{"compound": "C6H8Ga2O4", "space_group": "P-1", "method": "r2SCAN+D3(BJ)", "V/N [Å^3/atom]": 9.7}
{"compound": "zincblende beryllium sulfide", "space_group": "F-43m", "system": "-2% biaxial strain in the (001) plane", "method": "HSE06 hybrid DFT", "theoretical minimum direct band gap [eV]": 6.738, "directionally averaged hole effective mass (harmonic mean) [mₑ]": 0.440, "strain energy Es [meV/atom]": 6.835, "average in-plane normal stress (+ tensile, − compressive) [GPa]": -3.913}
{"compound": "FeAu4Cu3", "space_group": "Pmmm", "method": "HSE06 hybrid DFT", "remark": "doubtful: it relaxed to a cell whose proportions differ from the given one's by over 8%", "V/N [Å^3/atom]": 15.1}
{"compound": "HfPb", "space_group": "Cmcm", "method": "PET-OMat-S (machine-learned potential)", "compression modulus [GPa]": 86}
{"compound": "In4GaN5", "space_group": "I-4", "method": "r2SCAN meta-GGA", "compression modulus [GPa]": 150}
{"compound": "Mn2Ga3", "space_group": "P-3m1", "system": "-1.2% biaxial strain in the (0001) plane", "method": "MS2", "average DOS within approximately ±0.2 eV of the Fermi level [states/eV per atom]": 0.669, "spin polarisation of the electronic states near the Fermi level [%]": 27.20, "largest local magnetic moment (spin contribution) [μ_B]": 1.816}
{"compound": "K2Sb2TeSe3", "space_group": "P1", "system": "on the lattice of Rb2Sb2TeSe3", "method": "r2SCAN meta-GGA", "remark": "doubtful", "directionally averaged hole effective mass (harmonic mean) [mₑ]": 2.584}
{"compound": "Sc4Ru2NiGa", "space_group": "R-3m", "method": "SevenNet-0 (machine-learned potential)", "Hill shear modulus [GPa]": 30.21, "Young's modulus (Voigt–Reuss–Hill average) [GPa]": 83.77, "elastic stiffness coefficient c11 [GPa]": 171.7, "elastic stiffness coefficient c12 [GPa]": 110.5, "elastic stiffness coefficient c13 [GPa]": 101.6, "elastic stiffness coefficient c33 [GPa]": 143.7}
{"compound": "CeZnIn", "space_group": "P63/mmc", "system": "+1.5% biaxial strain in the (11-20) plane", "method": "r2SCAN meta-GGA", "remark": "doubtful: it relaxed to a cell whose proportions differ from the given one's by over 8%", "average DOS within approximately ±0.2 eV of the Fermi level [states/eV per atom]": 2.519, "spin polarisation of the electronic states near the Fermi level [%]": 82.45, "largest local magnetic moment (spin contribution) [μ_B]": 0.830, "strain energy Es [meV/atom]": 3.495, "average in-plane normal stress (+ tensile, − compressive) [GPa]": 1.758}
{"compound": "Rb3ErV2O8", "space_group": "P-3m1", "system": "on the lattice of K3ErV2O8", "method": "mBEEF", "net spin moment [μ_B/atom]": 0.21}
{"compound": "W5Ni", "space_group": "Cmmm", "method": "GGA-PBEsol", "remark": "without LO-TO splitting", "highest-frequency Γ mode without LO–TO splitting [cm^-1]": 218}
{"compound": "Cu2MnSiSSe3", "space_group": "Cm", "system": "on the lattice of Cu2CdSiSSe3", "method": "PET-OMat-S (machine-learned potential)", "Hill shear modulus [GPa]": 25.42, "Young's modulus (Voigt–Reuss–Hill average) [GPa]": 65.78, "ν_VRH": 0.294, "polycrystalline longitudinal sound velocity [km/s]": 4.399, "vt (polycrystal) [km/s]": 2.376, "Debye characteristic temperature from elastic data [K]": 281.4}
{"compound": "PbS", "space_group": "Pm-3m", "system": "at 1.5 GPa", "method": "r2SCAN+D3(BJ)", "remark": "doubtful", "average DOS within approximately ±0.2 eV of the Fermi level [states/eV per atom]": 0.265}
{"compound": "Ta5C3Sb2", "space_group": "R-3m", "method": "WC", "average DOS within approximately ±0.2 eV of the Fermi level [states/eV per atom]": 0.523}
{"compound": "Zr2Ni4GaSb", "space_group": "P-3m1", "method": "GGA-PBEsol", "compression modulus [GPa]": 166}
{"compound": "Sn2Zr2S7Se", "space_group": "P3m1", "method": "rev-vdW-DF2", "conduction-band effective mass [mₑ]": 0.59}
{"compound": "AgInGeSe4", "space_group": "I-4", "method": "r2SCAN meta-GGA", "theoretical energy gap [eV]": 1.33, "observed": "AgInGeSe4 (tetragonal): band gap = 1.58 eV"}
{"compound": "cubic antiperovskite Ca3GeO", "space_group": "Pm-3m", "system": "at 1 GPa", "method": "WC", "V/N [Å^3/atom]": 20.1, "observed": "Ca3GeO (Pm-3m) at ambient pressure: volume = 21.14 Å³/atom (diffraction)"}
{"compound": "Mg6SiGe3", "space_group": "Amm2", "method": "r2SCAN meta-GGA", "a [Å]": 4.036, "unit-cell parameter b [Å]": 9.842, "c-axis lattice parameter [Å]": 9.813, "D_calc [g/cc]": 3.338, "mean nearest-neighbour distance [Å]": 2.651}
{"compound": "SnMoS2Se2", "space_group": "P-3m1", "method": "r2SCAN+rVV10", "average DOS within approximately ±0.2 eV of the Fermi level [states/eV per atom]": 0.220}
{"compound": "chromium sulfide chloride", "space_group": "Pmmn", "system": "+0.5% biaxial strain in the (001) plane", "method": "HSE06 hybrid DFT", "largest local magnetic moment (spin contribution) [μ_B]": 2.837}
{"compound": "rocksalt zinc telluride", "space_group": "Fm-3m", "method": "r2SCAN meta-GGA", "V/N [Å^3/atom]": 23.5, "observed": "ZnTe (F-43m): volume = 28.22 Å³/atom (diffraction)"}
{"compound": "Hg8SeTe7", "space_group": "Pmm2", "system": "-1.2% biaxial strain in the (001) plane", "method": "r2SCAN meta-GGA", "V/N [Å^3/atom]": 34.6}
{"compound": "FeCo4Ga5", "space_group": "P4/mmm", "method": "r2SCAN meta-GGA", "remark": "doubtful", "a [Å]": 2.838, "c-axis lattice parameter [Å]": 14.75, "D_calc [g/cc]": 8.949, "mean nearest-neighbour distance [Å]": 2.477}